Calculated properties

## Ga6 In1 P7 [R3m, rhombohedral], Al replacing Ga (site 1 of 6), 1 in 18
r2SCAN meta-GGA results
calculated widest DOS gap near the Fermi level E$_F$: 1.581 eV
calculated E$_{LUMO}$ − E$_{HOMO}$: 1.581 eV

## K2LaO6I [Fm-3m], N substituting for O, 16.7% N
r2SCAN+D3(BJ) results
calculated widest DOS gap near the Fermi level E$_F$: 1.630 eV
calculated E$_{LUMO}$ − E$_{HOMO}$: 0.000 eV

## SnGe2Si3N8 [Imm2], neutral N vacancy (next to 2 Ge and 2 Si), 28-atom cell
r2SCAN+rVV10 results
remark: doubtful
calculated widest DOS gap near the Fermi level E$_F$: 0.353 eV

## WO3 [P63cm], Se substituting for O (next to 1 W), 1 in 18
HSE12 results
calculated widest DOS gap near the Fermi level E$_F$: 1.786 eV
calculated E$_{LUMO}$ − E$_{HOMO}$: 1.786 eV
experiment: undoped WO3 (phase not stated): band gap 2.8 eV (indirect, approximate)

## Cd3 S3 Te1 Zn1 [P1, triclinic], neutral vacancy on the Zn sublattice (next to 4 S), 32-atom cell
DFT (PBEsol) results
calculated widest DOS gap near the Fermi level E$_F$: 0.917 eV
calculated E$_{LUMO}$ − E$_{HOMO}$: 0.000 eV

## In3GaAl2P6 [Pm], neutral P vacancy (site 5 of 6), 24-atom cell
r2SCAN meta-GGA results
remark: doubtful: the moment doesn't fit the electron count, so bands are partly filled on this k-mesh
calculated widest DOS gap near the Fermi level E$_F$: 0.398 eV
calculated E$_{LUMO}$ − E$_{HOMO}$: 0.000 eV

## Cu2WO4 [P-1], Ca substituting for Cu (site 1 of 5), 1 in 8
DD-r2SCANH results
remark: doubtful
calculated widest DOS gap near the Fermi level E$_F$: 1.155 eV
experiment: undoped Cu2WO4 (P1): band gap 1.97 eV (powder, diffuse reflectance)

## H1 N1 Sr1 [Cmcm, orthorhombic]
HSE06 hybrid DFT results
calculated widest DOS gap near the Fermi level E$_F$: 2.383 eV
calculated E$_{LUMO}$ − E$_{HOMO}$: 2.383 eV

## Mo2 S2 Se1 Te1 [R3m, rhombohedral], neutral Te-on-Se antisite defect, 24-atom cell
rVV10 results
calculated widest DOS gap near the Fermi level E$_F$: 0.481 eV
calculated E$_{LUMO}$ − E$_{HOMO}$: 0.481 eV

## Br6 Tl2 Zr1 [C2/m, monoclinic], Cd replacing Tl, 1 in 8
ωB97X results
remark: doubtful
calculated widest DOS gap near the Fermi level E$_F$: 5.282 eV

## Ca1 O6 Sn2 Sr1 [Pmn2$_1$, orthorhombic], Ge replacing Sn, 1 in 8
GW (G0W0 from r2SCAN) results
calculated widest DOS gap near the Fermi level E$_F$: 4.094 eV
calculated E$_{LUMO}$ − E$_{HOMO}$: 4.094 eV

## Ga2Al2NP3 [P1], neutral Al vacancy (next to 2 N), 32-atom cell
HSE06 hybrid DFT results
calculated widest DOS gap near the Fermi level E$_F$: 1.573 eV
calculated E$_{LUMO}$ − E$_{HOMO}$: 0.000 eV